First-principles data

## Pt2AgZn in Pmmm, No. 47, (100) plane strained biaxially by +1%
r2SCAN meta-GGA results
average volume per atom: 15.4 Å³ per atom

## CSiO4 in P63, No. 173
PET-OMat-S (machine-learned potential) results
average volume per atom: 11.8 Å³ per atom

## ordered ZnS0.5Se0.5 in P3m1, No. 156
SevenNet-l3i5 (machine-learned potential) results
average volume per atom: 21.9 Å³ per atom

## Cd2HgZnTe4 in P3m1, P3m1 order with 20% unlike pairs
DFT (PBEsol) results
average volume per atom: 32.7 Å³ per atom

## GaAlNP in P3m1, No. 156
r2SCAN meta-GGA results
average volume per atom: 15.3 Å³ per atom

## γ-SnF2 in P41212
DFT (PBEsol) results
average volume per atom: 17.4 Å³ per atom
lab value: SnF2 (P212121): volume = 18.11 Å³/atom (diffraction)

## Pd3Ni3Cd2N2 in P4mm, No. 99
DFT (PBEsol) results
average volume per atom: 12.8 Å³ per atom

## Mg2ZnO3 in P-3m1, No. 164, (0001) plane strained biaxially by +2%
DFT-LDA results
average volume per atom: 9.4 Å³ per atom